{"compound": "indium monosulfide (InS)", "space_group": "#58", "method": "DFT (PBE)", "theoretical smallest direct gap [eV]": 1.697, "measured": "smallest direct gap 2.58 eV (orthorhombic, single crystal, 10 K, optical absorption)"}